Calculated properties

In experiments on bulk PbTe (Fm-3m), the band gap is 0.31 eV (direct). PBE gives the rock salt PbTe(001) surface [No. 225] (12.9 Å film) a calculated VBM–CBM gap of 1.05 eV.
PBE predicts that the (110) surface of RuFe2Ni [P4/mmm] (6.3 Å film) has an E_surf of 2.09 J m-2.
Experiment gives SnS2 (P-3m1) a band gap of 2.27 eV (monolayer). PBE0@PBE gives a sheet of 2H-SnS2 [P-3m1] (3 layers) a calculated VBM–CBM gap of 2.96 eV.
r2SCAN gives Ga2In6STe7 [No. 38] a volume per atom of 31.3 Å³ per atom.
LDA gives Co2NiRuSi8 [No. 123] a DOS within ~0.4 eV of E_F of 0.369 states/eV per atom.
PBEsol gives P substituting for C (site 2 of 2) in Nb2W3C2N3 [P3m1] (1 in 8) a substitution energy of 1.03 eV.
PBEsol gives a neutral Ge interstitial in ScInSiGeO7 [P1] (33-atom cell) a calculated largest gap near E_F of 1.920 eV and a calculated highest occupied to lowest unoccupied eigenvalue gap of 1.920 eV.
In the lab, NZr (Fm-3m) shows a volume of 11.99 Å³/atom (diffraction). PBEsol gives rock salt NZr a volume per atom of 11.8 Å³ per atom.
SevenNet-l3i5 (machine-learned potential) predicts that a neutral Sn vacancy in SnGe [P63mc] (36-atom cell, Ge-rich) has a formation enthalpy of 1.41 eV.
PBEsol predicts that As6Cd8CsRb [No. 10] has a ΔH_f of -0.21 eV atom⁻¹.
PBE gives Ag3K [No. 221] a mass density of 6.478 g/cm³, an avg. NN distance r_NN of 3.203 Å, an a-axis lattice constant of 4.530 Å, an average distance d_avg from K to the 12 nearest atoms of 3.203 Å and an average distance d_avg from Ag to the 12 nearest atoms of 3.203 Å.
PET-OMat-S+D3(BJ) (machine-learned potential) gives Rb2ScTlCl6 [Fm-3m] a ΔH_f of -2.11 eV atom⁻¹.
LDA gives B on the Si site (B_Si) (site 2 of 3) in wollastonite-1A (CaO3Si) (1 in 6) a total spin magnetic moment of the cell of 1 Bohr magnetons and a highest spin magnetic moment among all atomic sites of 0.466 Bohr magnetons.
PBE predicts that Cr2N6NbTa3 [No. 143] has a net spin moment of 0.20 Bohr magnetons per atom.
LDA predicts that CdMgS3Zn [No. 20] has a hole eff. mass (directional harmonic avg.) of 0.425 m0 and an energy of mixing ΔE_mix (reference states: Cd2ZnS3 and Mg2ZnS3, both in space group I-4m2) of -2.778 meV/atom.
r2SCAN+D3(BJ) gives Bi substituting for Se (site 1 of 4) in Pt3TeSSe4 [Cm] (1 in 12) a DOS within ~0.4 eV of E_F of 0.215 states/eV per atom.